[rSCAN] CoNi3Si8 (space group C2/m): density of states within about 0.4 eV of the Fermi level = 0.183 states/eV per atom
[r²SCAN] Sn2SeTe (space group R-3m), V_Se[0], supercell of 28 atoms (remark: doubtful): net spin moment of the cell = 0.221 μB, largest spin moment on one atom = 0.016 μB
[PET-OMAD-S (machine-learned potential)] Ba3N (space group P63/mcm), La_Ba, substituted fraction x = 1/18: substitution energy = 0.01 eV
[GGA-PBEsol] GaAlPAs(11-20) surface (space group P3m1), film 7.9 angstroms in thickness: ionization potential = 5.45 eV
[HSE06@PBE] Cd2MgSe3 (space group I-4m2): theoretical smallest direct gap = 2.023 eV
[GGA-PBE] Ba2ZrNbO6 (space group P4/mmm), V_O[0] (next to 1 Nb and 1 Zr), supercell of 30 atoms: mean outward shift of the defect site's first shell of neighbours = 0.012 Å, largest shift of a host atom = 0.050 Å
[GGA-PBE] InGaAsSb(11-20) surface (space group P3m1), film 4.4 angstroms in thickness: electron affinity = 3.73 eV
[GGA-PBEsol] SnSi3O8 (space group Cmmm), N_O (next to 3 Si), substituted fraction x = 1/32: lattice constant a = 6.047 Å, lattice constant b = 6.229 Å, lattice constant c = 5.679 Å, mean distance from the doped site to its 3 nearest neighbours = 1.870 Å, change in volume per atom = 0.363 %
[GGA-PBE] Al2Ga2NAs3 (space group C2): mean distance from Ga to its nearest neighbour = 2.072 Å, mean distance from Al to its nearest neighbour = 1.932 Å
[PET-OMat-S (machine-learned potential)] NiCdSb4 (space group P21/c) (remark: without LO-TO splitting): highest zone-center phonon = 228 cm-1
[PBE+D3(BJ)] In3GaTeSe3 (space group P3m1), As substituting for Se (site 3 of 3), 16.7% As: lattice constant a = 4.068 Å, lattice constant c = 16.33 Å, mean distance from the doped site to its 3 nearest neighbours = 2.604 Å, change in volume per atom = -0.668 %
[GGA-PBEsol] Ga2Al2P3As (space group Amm2), V_As[0], 32-atom supercell, elemental reference states: formation energy = 3.28 eV
[r2SCAN+rVV10] hausmannite (Mn3O4), O_i[0], supercell of 28 atoms (remark: not the ground state): net spin moment of the cell = 50 μB, largest spin moment on one atom = 3.995 μB
[PBE0@PBE] CdHgBe2S4(11-20) surface (space group P3m1), film 7.5 angstroms in thickness: ionization potential = 6.83 eV
[PET-OMAD-S+D3(BJ) (machine-learned potential)] Sc2In3Al2N7 (space group R3m): elastic constant C44 = 111.3 GPa, Poisson's ratio (Hill average) = 0.257
[DFT-LDA] alpha-HgI2 (space group P42/nmc), sheet, 2 layers: electron effective mass = 0.32 m_e
[GGA-PBE] BiSb3Te6 (space group Cm), neutral Sb vacancy (site 2 of 3), 30-atom cell: density of states within about 0.4 eV of the Fermi level = 0.241 states/eV per atom
[DFT-LDA] SrAg2AlSb (space group I4mm), Ba_Sr, substituted fraction x = 1/5: density of states within about 0.4 eV of the Fermi level = 0.297 states/eV per atom
[GGA-PBE] Pd3P, (010)-oriented slab, thickness ≈ 7 Å, Au substituted for the outermost Pd: work function = 4.97 eV
[revTPSS] α-quartz SiO2(0001) surface, film 9.1 angstroms in thickness (remark: doubtful: it includes the strain energy of another functional's geometry): surface energy = 2.35 J/m2 [experimental value: SiO2 (quartz, P3121): mean surface energy 0.78 J/m² (powder)]
[HSE] K2PdC2 (space group P-3m1), V_Pd[0], supercell of 30 atoms: theoretical widest gap near the Fermi level = 2.424 eV, theoretical gap between filled and empty levels = 2.424 eV [experimental value: K2PdC2 (P-3m1): optical gap 2.55 eV (at the absorption edge's inflection point, at an unstated temperature, by diffuse reflectance, on a powder)]
[GGA-PBEsol] Ga3PAs2 (space group P3m1), Sn substituting for P, 1 in 4: theoretical widest gap near the Fermi level = 0.201 eV, theoretical gap between filled and empty levels = 0.000 eV
[GGA-PBEsol] ThZn4 (space group I4/mmm), C_i[0], Th-rich chemical potentials, 25 atoms per supercell, biaxial ε_∥ = -1.5% in (001): formation energy = 1.54 eV
[PBE+rVV10L] CoCu(11-20) surface (space group R-3m), film 7.5 angstroms in thickness: work function = 4.47 eV
[GGA-PBEsol] Pb2ZrTiO6 (space group P4mm), Zr_i[0], 30-atom supercell, elemental reference states (remark: doubtful: it includes the strain energy of another functional's geometry): formation energy = 1.38 eV
[r²SCAN] O3-type NaCrS2 (space group R-3m), P_S, substituted fraction x = 1/14: substitution energy = 2.53 eV
[GGA-PBEsol] Mg7Ge7CN13 (space group R3): largest spin moment on one atom = 0.266 μB
[PBE0] MgSiO3 (space group Ibam): theoretical band gap = 6.86 eV [experimental value: MgSiO3 (enstatite, Pbca): band gap 8.8 eV (300 K, normal-incidence specular reflectance)]
[MACE-MPA-0 (machine-learned potential)] YSc2N3 (space group Cmcm), (001) surface, 7.0 Å film: surface energy = 1.14 J/m2
[GLLB-SC] Nb2O5 (space group P21/m), 2D sheet, number of layers: 1: theoretical smallest direct gap = 5.141 eV [experimental value: bulk Nb2O5 (orthorhombic, Pbam): band gap 3.5 eV]
[DFT-LDA] Ga2NP (space group P3m1): density of states within about 0.4 eV of the Fermi level = 0.073 states/eV per atom
[r2SCAN+SOC] W3Ge2Si4 (space group C2/m), Al_Si (next to 2 Ge, 3 Si and 5 W), substituted fraction x = 1/12: density of states within about 0.4 eV of the Fermi level = 0.184 states/eV per atom